Calculated properties

compound & space group & system & theory & remark & result & measured \\
\hline
Ba2Mn2Sb2O & P63/mmc & +2% biaxial strain in the (0001) plane & GGA-PBEsol & - & length of lattice vector a 4.738 Å; c 19.33 Å; calculated density 5.692 g/cm³; ⟨d$_{NN}$⟩ 2.539 Å; shortest Ba–X distance (X in the first shell) 2.736 Å; maximum first-shell Ba–neighbour separation r$_{max}$ 3.518 Å & unstrained Ba2Mn2Sb2O (P63/mmc): a = 4.71, c = 20.04 Å (diffraction) \\
NbWSi$_4$ & C2/m & -3% biaxial strain in the (001) plane, other dimensions held & AM05 & - & computed E$_g$ 0.00 eV & - \\
Ti$_2$TaNi$_2$PdGe$_3$ & Amm2 & -0.75% biaxial strain in the (001) plane & GGA-PBE & doubtful: the average over energy may be far from the value at the Fermi level itself, and can even change the other way & D(E) averaged from about 0.2 eV below to about 0.2 eV above E$_F$ 0.525 states/eV per atom & - \\
InAgSe & P4/mmm & - & SevenNet-l3i5 (machine-learned potential) & - & mean atomic volume 30.2 Å³ per atom & - \\
In$_4$Al$_4$N$_5$P$_3$ & Pm & - & GGA-PBE & - & mean distance between the In site and its first-shell neighbors 2.237 Å & - \\
GaAlNP & P3m1 & - & LDA & without LO-TO splitting & highest-frequency Γ mode without LO–TO splitting 707 cm^-1 & - \\
ScPbPBr$_2$ & P$\bar{6}$m2 & - & r²SCAN+rVV10 & - & mean atomic volume 36.5 Å³ per atom & - \\
Ge2Ga2Te5 & P-3m1 & - & rev-vdW-DF2 & - & D(E) averaged from about 0.2 eV below to about 0.2 eV above E$_F$ 0.392 states/eV per atom & - \\
orthorhombic ZnGeN$_2$ & - & +3% biaxial strain in the (001) plane, other dimensions held & GGA-PBEsol & - & energy difference ΔE with respect to the unstrained lattice 24.41 meV atom⁻¹ & - \\
InAlO$_3$ & R32 & - & LDA & doubtful & hole eff. mass (directional harmonic avg.) 1.723 m_0 & - \\
Zr3GeO8 & C2/m & - & vdW-DF2 & - & lowest ω$_{opt}$(Γ) (< 0 if imaginary) 77.85 cm^-1 & - \\
VSnO$_4$ & Cmmm & +3.6% shear strain between [100] and [001] & revTPSS & - & magnetic moment per atom 0.17 μB/atom & - \\